Calculated properties

In6P2As3Sb [Pmm2, no. 25]
functional: CAM-B3LYP
calculated band gap Eg: 2.34 eV

(1 1 0) Sc5ZrAu4 surface [P4/mmm, no. 123], 4.7 Å thick film
functional: HSE06
calculated band gap Eg: 0.00 eV

Cu2NiAg3Al2 [Pm, no. 6]
functional: HSE06
calculated band gap Eg: 0.00 eV

Ba2V2O7 [C2/m], (110) surface, 12.3 Å film
functional: r²SCAN
calculated band gap Eg: 3.75 eV
observed: bulk Ba2V2O7 (P-1): band gap = 3.09 eV (powder, UV-visible absorption edge)

(0 0 1) Zr5S2 surface [C2/c, no. 15], 9.6 Å thick film
functional: r²SCAN
calculated band gap Eg: 0.00 eV

KOsOBr4 [C2/m, no. 12], sheet, 2 monolayers
functional: r²SCAN+rVV10
calculated band gap Eg: 0.00 eV

BaSr3Bi2S [I4mm, no. 107]
functional: HSE06
calculated band gap Eg: 1.03 eV

(1 1 0) TiVRuSn surface [F-43m, no. 216], 11.1 Å thick film
functional: HSE12s
calculated band gap Eg: 0.00 eV

Ir2Ni3 [R-3m, no. 166]
functional: LDA
calculated band gap Eg: 0.00 eV

(1 0 0) Rh5Ge2Si surface [Pbam, no. 55], 8.1 Å thick film
functional: PBEsol
calculated band gap Eg: 0.00 eV

(0 0 1) CrCuAl surface [P4/nmm, no. 129], 8.4 Å thick film
functional: HSE12s
calculated band gap Eg: 0.00 eV

(1 0 0) La3AlO surface [Cmcm, no. 63], 7.6 Å thick film
functional: MS-PBEl
calculated band gap Eg: 0.00 eV

YGa3 [Pm-3m], (111) surface, 12.2 Å film
functional: r²SCAN
calculated band gap Eg: 0.00 eV

V4Ni2P3, (010) film, about 10 Å thick ({10-10} on the underlying hexagonal axes), with W for the outermost V
functional: HSEsol
calculated band gap Eg: 0.00 eV

PbBi2Po4 [R-3m, no. 166], sheet, 1L
functional: HSE06
calculated band gap Eg: 0.82 eV

Pt2Sn5, (10-11) film, about 8 Å thick, with germanium in place of the outermost tin
functional: HSE06
calculated band gap Eg: 0.00 eV

Ti3CuGa3 [C2/m, no. 12]
functional: MS1
calculated band gap Eg: 0.00 eV

(1 0 1) MoSi2-type Au2Al surface, 15.6 Å thick film
functional: vdW-DF
calculated band gap Eg: 0.00 eV
observed: bulk Au2Al (phase not stated): band gap = 0 eV (metallic, no gap)

La6In2Sb, (10-10) film, roughly 8 angstroms thick, using the ordered phase's crystallographic axes, outermost indium atoms replaced by aluminum
functional: vdW-DF3-opt2
calculated band gap Eg: 0.00 eV

Be3HgMg2Te6 [Cm, no. 8]
functional: HSE06
calculated band gap Eg: 1.75 eV

Hf4Mn2Fe3Co3 [P-1, no. 2]
functional: HSE06
calculated band gap Eg: 0.00 eV

In5Ga3Te2Se6 [Cm], sheet, 1 layer
functional: HSE12s+SOC
calculated band gap Eg: 2.27 eV

YInBi2 [P4/mmm], (110) surface, 11.8 Å film
functional: LDA
calculated band gap Eg: 0.00 eV

(1 0 0) ScMnRuSi2 surface [I-4m2, no. 119], 3.9 Å thick film
functional: PBEsol
calculated band gap Eg: 0.00 eV

HfTiNi2Si2 [R3m, no. 160]
functional: HSE06
calculated band gap Eg: 0.95 eV

(1 0 0) MgZn2Se2Te surface [Imm2, no. 44], 4.1 Å thick film
functional: PBEsol
calculated band gap Eg: 2.65 eV

(1 1 0) BaRu2O8 surface [C2/m, no. 12], 9.4 Å thick film
functional: HSE06
calculated band gap Eg: 1.15 eV

Ta2PdS6 [C2/m]
functional: r²SCAN+D3(BJ)
calculated band gap Eg: 0.00 eV
observed: Ta2PdS6 (C2/m): band gap = 0.82 eV (nanostructure, 3 layers)

In3Al2NP4 [Cm, no. 8]
functional: r²SCAN-L
calculated band gap Eg: 0.74 eV

Mg4SnSe3Te2 [Cm]
functional: r²SCAN
calculated band gap Eg: 0.70 eV

IrPt, (001) film, about 8 Å thick, with cobalt in place of the outermost iridium
functional: HISS
calculated band gap Eg: 0.00 eV

(10-10) Mg6AuBi2 surface [P-62m, no. 189], 13.2 Å thick film
functional: HSE06
calculated band gap Eg: 0.00 eV